DFT results

formula, space group, case, theory, volume per atom [Å^3/atom], experiment
hexagonal FeCu, No. 187, -3% equibiaxial strain in (10-10), EAM (force field), 12, -
orthorhombic SnKI2Br, No. 38, pressure: 1.5 GPa, PET-OMat-S (machine-learned potential), 43, -
Mn4GaAlB4, C2/m, +0.5% biaxial strain in the (010) plane, DFT (PBE), 9, -
monoclinic Pt4SiGe3, No. 6, +1% equibiaxial strain in (100), PET-MAD-S 1.6 (machine-learned potential), 16, -
chalcopyrite BeGeP2, -, -3% uniaxial deformation along [001], RPBE, 18, -
rhombohedral Al2InScO6, No. 146, -, DFT (PBEsol), 10, -
trigonal Cd2STe, No. 156, -, DFT (PBEsol), 29, -
monoclinic ZnCd2Te3, No. 8, -1% uniaxial deformation along [001], DFT (PBE), 34, -
cubic ScGe2TaO6, No. 225, pressure: 4 GPa, PW91, 13, -
Hf3Zr3N4, C2/m, -1.5% uniaxial strain along [001], DFT (PBE), 14, -
tetragonal InH2F, No. 123, +0.75% uniaxial deformation along [001], PET-OMat-S (machine-learned potential), 16, -
rhombohedral GeSi4, No. 160, -0.75% uniaxial deformation along [11-20], Tersoff (force field), 20, -
GeSi3, R3m, -, GFN1-xTB (tight binding), 23, -
tetragonal HfSe2, No. 137, pressure: 2 GPa, DFT (PBEsol), 22, -
rhombohedral Ta3Al3N8, No. 166, -, PET-OMAD-S (machine-learned potential), 11, -
tetragonal NiCoFe2, No. 123, -0.5% equibiaxial strain in (001), PET-OMat-S (machine-learned potential), 10, -
monoclinic Sb4Te3Se3, No. 8, -0.75% equibiaxial strain in (001), DFT-LDA, 28, -
quartz (SiO2), No. 154, +1.6% equibiaxial strain in (0001), rigid-ion Morse (force field), 13, unstrained SiO2 (P3221): volume = 12.54 Å³/atom (diffraction)
rhombohedral CrNaSe2, No. 166, -, DFT-LDA, 19, "volume = 20.50 Å³/atom (300 K, diffraction)"
tetragonal Cd4MgS4Se, No. 119, -, PET-OMAD-S (machine-learned potential), 25, -
YVZr2, P3m1, -, MACE-MPA-0 (machine-learned potential), 23, -
rhombohedral AlGaAu, No. 166, -, PET-OMat-S (machine-learned potential), 19, -
c-ZrO2, -, -, DFT (PBEsol), 11, volume = 11.34 Å³/atom (diffraction)
tetragonal TiSiO4, No. 82, -, SevenNet-0 (machine-learned potential), 21, -